Calculated properties

With HSE06@PBE, we obtain for SnSeS [Imma] a calculated E_g (direct) of 1.057 eV.
Calculations on a two-dimensional structure of ordered MoS0.25Se1.75 [Cm, No. 8] (2L) with r2SCAN+rVV10 yield a calculated E_g (direct) of 1.394 eV.
Measurements on bulk AgInS2 (Pna21) find a band gap of 1.98 eV (300 K, polarized electroreflectance). With HSE06@PBE, we obtain for the (100) surface of AgInS2 [Pna21] (10.5 Å film) a calculated E_g (direct) of 1.865 eV.
Calculations on the (11-20) surface of AlBN2 [R3m] (4.3 Å film) with DFT-PBE yield a calculated E_g (direct) of 1.047 eV.
With HSE06@PBE, we obtain for AgBi2S3Br [P2_1/m, No. 11] a calculated E_g (direct) of 2.019 eV.
With DFT-PBE, we obtain for the (11-20) face of ordered CdSe0.5Te0.5 [R3m, No. 160] (8.9 Å slab) a calculated E_g (direct) of 1.396 eV.
In the lab, bulk Sb2S3 (Pnma) shows a smallest direct gap of 1.72 eV (single crystal, optical absorption). Calculations on a two-dimensional structure of diantimony trisulfide [Pnma, No. 62] (1 monolayer) with HSE06@PBE yield a calculated E_g (direct) of 1.890 eV.
Experiment gives bulk Ga2O3 (β, C2/m) a smallest direct gap of 4.9 eV (ARPES). With HSE06@PBE, we obtain for the (11-20) face of gallium sesquioxide [R-3, No. 148] (5.1 Å slab) a calculated E_g (direct) of 3.755 eV.